First-principles data

Q: What does HSE06 give for Co₂PdSe₄ (space group P1, no. 1) (atomic ordering with Cm symmetry)?
A: The calculated bandgap is 0.00 eV.

Q: What does LDA give for Ag₄CuAuV₂Te₈ (space group I4̄m2, no. 119)?
A: The calculated bandgap is 0.38 eV.

Task: estimate the r2SCAN result for Cd₆S₅Te (space group R3, no. 146).
Answer: calculated bandgap 1.37 eV

Experimentally, Ba2BiTaO6 (R-3) has a band gap of 3.2 eV (film, 40 nm, optical absorption).
Task: estimate the N12-SX result for cubic Ba₂BiTaO₆ (at p = 2.5 GPa).
Answer: calculated bandgap 3.86 eV

Q: What does PBEsol+U give for ZnSnAsP (space group I2₁2₁2₁, no. 24)?
A: The calculated bandgap is 0.51 eV.

Task: estimate the evGW0@r2SCAN result for TlVF8 (space group Amm2).
Answer: calculated bandgap 4.62 eV

In the lab, unstrained Ba0.5Sr0.5Nb2O6 (alloy, P4bm) shows an optical gap of 3.4 eV (indirect, with tail to 2.6 eV, photoelectrolysis quantum efficiency).
Q: What does DSH give for SBN50 (space group P2/m, no. 10) ((100) in-plane biaxial strain of -1.2%)?
A: The calculated bandgap is 5.20 eV.

Task: estimate the HSE06 result for VWZn (space group P3m1, no. 156).
Answer: calculated bandgap 0.00 eV